| Formula | Symmetry | Case | Method | Mean atomic volume [Å³/atom] | experimental value |
|---|---|---|---|---|---|
| rhombohedral BaSiF6 | R-3, no. 148 | - | vdW-DF3-opt1 | 13 | BaSiF6 (R-3m): volume = 13.08 Å³/atom (diffraction) |
| LuTl2InCl6 | R3 | - | PET-OMat-S (machine-learned potential) | 35 | - |
| ScInN2 | R-3m | - | PBEsol | 12 | - |
| orthorhombic NbTiVSi6 | Fmm2, no. 42 | - | PBEsol | 14 | - |
| rhombohedral Pb2MgSnTe4 | R3m, no. 160 | -2% biaxial strain parallel to (11-20) | LDA | 29 | - |
| 10H-SiC | P3m1, no. 156 | +0.5% biaxial strain parallel to (10-10) | PBEsol | 10 | unstrained SiC (P3m1): volume = 10.34 Å³/atom (diffraction) |
| tetragonal CoNi2Cu | P4/mmm, no. 123 | - | PET-OMat-S (machine-learned potential) | 11 | - |
| trigonal NiCu3Mg2 | P-3m1, no. 164 | - | OFR2 | 13 | - |
| AlSiP | P3m1 | -3% biaxial strain in the (0001) plane | PBEsol | 20 | - |
| hexagonal LiIBr2 | P63/mmc, no. 194 | - | MACE-MPA-0 (machine-learned potential) | 31 | - |
| CdHg3Te3Se | Cm | - | PBEsol | 33 | - |
| Ir3Ga2Al | P4/mmm | +0.75% biaxial strain in the (001) plane | r²SCAN | 14 | - |
| trigonal CsLaHgBr6 | P312, no. 149 | under 1 GPa | LDA | 36 | - |
| SrCaI4 | P2/m | +2% biaxial strain in the (100) plane | SevenNet-0+D3(BJ) (machine-learned potential) | 42 | - |
| rhombohedral NaMg2Cd2P3 | R-3m, no. 166 | - | r2SCAN0 | 22 | - |
| monoclinic VNb4 | C2/m, no. 12 | - | SG4 | 17 | - |